DFT results

DFT-LDA run on Mo8V (No. 139), +2.4% equibiaxial strain in (001) finished: cell volume per atom = 15.2 Å^3/atom
DFT (PBEsol) run on thoreaulite (O6SnTa2) finished: cell volume per atom = 12.9 Å^3/atom; vs experiment: O6SnTa2 (Cc): volume = 12.85 Å³/atom (diffraction)
DFT (PBEsol) run on Pb2NbTaO6 (P4/mmm), at 12 GPa finished: cell volume per atom = 12.5 Å^3/atom
DFT (PBEsol) run on Co6IrPt5 (No. 65) finished: cell volume per atom = 12.9 Å^3/atom
AM05 run on CHfInNb (No. 164) finished: cell volume per atom = 16.2 Å^3/atom
r2SCAN meta-GGA run on NbPd2 (Immm), +3% uniaxial strain along [100] finished: cell volume per atom = 15.7 Å^3/atom
PET-OMat-S (machine-learned potential) run on CrRu6Sn (No. 123) finished: cell volume per atom = 14.4 Å^3/atom
PET-OMat-S (machine-learned potential) run on BIr3Sm (No. 221), +1.5% equibiaxial strain in (001) finished: cell volume per atom = 15.8 Å^3/atom
r2SCAN meta-GGA run on Hg2LaTl (No. 225) finished: cell volume per atom = 26.8 Å^3/atom
PET-OMAD-S (machine-learned potential) run on IrMo (No. 62), uniaxial [001] strain of -2% finished: cell volume per atom = 14.4 Å^3/atom; vs experiment: unstrained IrMo (Pmma): volume = 14.64 Å³/atom (diffraction)
PET-MAD-S 1.6 (machine-learned potential) run on As2O6Ra (No. 162), uniaxial [1-100] strain of +0.8% finished: cell volume per atom = 14.1 Å^3/atom
MACE-MPA-0 (machine-learned potential) run on CSi7 (No. 6) finished: cell volume per atom = 17.7 Å^3/atom